Computed values

Formula; Space group; Case; Theory; Result; experiment
Sc4PTe4; I4/m; -; PET-OMat-S (machine-learned potential); energy of formation -1.21 eV per atom; -
4H-carborundum; P6_3mc; -; DFT (LDA); volume 10.2 Å³ per atom; SiC (R3m): volume 10.33 Å³/atom (diffraction)
Al6TeO12; R-3; -; MACE-MPA-0 (machine-learned potential); energy of formation -2.65 eV per atom; -
TiPdAu; I4mm; -3% uniaxial strain along [110]; SOGGA; volume 15.2 Å³ per atom; -